Computed values

VO2 in Fd-3m, #227 by revTPSS -> calculated band-gap energy 0.0 eV; vs observed: VO2 (P21/c): band gap = 0.7 eV (300 K)
CdZnSe2 in P-4m2, #115 by HSE06@PBE -> calculated band-gap energy 1.5 eV; vs observed: CdZnSe2 (alloy, F-43m): band gap = 2.1 eV (experimental value quoted from Adachi's 2009 compilation)
ScPbPBr2 in P-6m2, on the lattice of ScPbPI2 by rVV10 -> calculated band-gap energy 1.0 eV
NaHS in P21/m, +5.4% shear strain between [001] and [010] by GW (G0W0 from PBE) -> calculated band-gap energy 5.2 eV
HgPbSSe in P3m1, #156 by GW (G0W0 from LDA) -> calculated band-gap energy 0.6 eV
TaNbO4 in Cmmm, #65 by HSE06 -> calculated band-gap energy 0.0 eV
ScZr2C3 in I4/mmm, #139, +4.5% isotropic strain within the (110) plane by PBE -> calculated band-gap energy 0.0 eV
brannerite-type ZnV2O6 by r2SCAN -> calculated band-gap energy 2.5 eV; vs observed: band gap = 2.09 eV (powder, diffuse reflectance)
Cs2LiInCl6 in Fm-3m, at 1.5 GPa by PBEsol -> calculated band-gap energy 3.0 eV
CrAuO2 in R-3m, #166, under 10 GPa by PBE0 -> calculated band-gap energy 2.8 eV
tetragonal BaTiO3, under 2 GPa by HSE06 -> calculated band-gap energy 3.3 eV; vs observed: BaTiO3 (P4mm): band gap = 3.2 eV (undoped)
La2TiBiO6 in P4/mmm, #123, under 5 GPa by r²SCAN+rVV10 -> calculated band-gap energy 0.0 eV
SnZn2PAs in P4mm by LDA -> calculated band-gap energy 0.0 eV
InVN2Cl2 in Cm, #8, -3% isotropic strain within the (100) plane by HSE06 -> calculated band-gap energy 2.7 eV
Cd2NbC2 in Imm2, #44 by PBE -> calculated band-gap energy 0.0 eV
LaGaGe in P-6m2, #187 by PBEsol+SOC -> calculated band-gap energy 0.0 eV
B4N3As in Amm2, #38, lattice fixed to that of B4N3P by GFN1-xTB (tight binding) -> calculated band-gap energy 0.0 eV
Pt2Pd3Ge2Sn3 in P3m1, at 4 GPa by SCAN -> calculated band-gap energy 0.0 eV
β-Ge3N4 in P63/m, #176, +1% isotropic strain within the (0001) plane by HSE06@PBE -> calculated band-gap energy 3.0 eV
Sr4PdO6 in R-3c, #167 by HSE06@PBE -> calculated band-gap energy 3.2 eV
LaNi2Sn2 in I4/mmm by RPBE -> calculated band-gap energy 0.0 eV
Mg2AsBr in R3m, #160 by vdW-DF -> calculated band-gap energy 0.3 eV
AsNbO4 in Cmmm by HSE06 -> calculated band-gap energy 1.1 eV
InGa7Se8 in P3m1, #156 by HSE06@PBE -> calculated band-gap energy 1.3 eV